Calculated properties

Within G₀W₀@PBE, K2CuNbS4 in Fddd (on the r2SCAN+rVV10 structure) is found to have a calculated least direct gap of 3.64 eV. Cu2AlBSe4 in #82 was studied in GW (G₀W₀@r2SCAN), where its calculated least direct gap equals 2.71 eV, its calculated band gap with spin-orbit coupling equals 2.69 eV and its calculated least direct gap with spin-orbit coupling equals 2.69 eV. Within GW (G₀W₀@r2SCAN), BaLa2Ti3O10 in #63 is found to have a calculated least direct gap of 3.81 eV, a calculated band gap with spin-orbit coupling of 3.75 eV and a calculated least direct gap with spin-orbit coupling of 3.77 eV. When BaLa2Ti3O10 (C222) is measured, the band gap is 3.33 eV (powder, diffuse reflectance). Within G₀W₀@HSE06, Sr3Cu2Sc2O5S2 in #139 (at the r²SCAN equilibrium geometry) is found to have a calculated least direct gap of 3.66 eV. Experimentally, Sr3Cu2Sc2O5S2 (I4/mmm) has a band gap of 3.3 eV (polycrystal, 295 K, diffuse reflectance). La2MgO4 in #64 was studied in GW (G₀W₀@r2SCAN), where its calculated least direct gap equals 5.17 eV, its calculated band gap with spin-orbit coupling equals 5.16 eV and its calculated least direct gap with spin-orbit coupling equals 5.16 eV. Within GW (G₀W₀@HSE06), SnAs4Te7 in #164 is found to have a calculated least direct gap of 0.44 eV. Within GW (G₀W₀@r2SCAN), CaCu2O4 in #88 is found to have a calculated least direct gap of 1.77 eV, a quasiparticle weight at valence top of 0.65, a quasiparticle weight at conduction bottom of 0.67, a calculated band gap with spin-orbit coupling of 1.74 eV and a calculated least direct gap with spin-orbit coupling of 1.77 eV. Sr3Lu4O9 in #155 was studied in GW (G₀W₀@r2SCAN), where its calculated least direct gap equals 5.34 eV, its calculated band gap with spin-orbit coupling equals 5.16 eV and its calculated least direct gap with spin-orbit coupling equals 5.16 eV.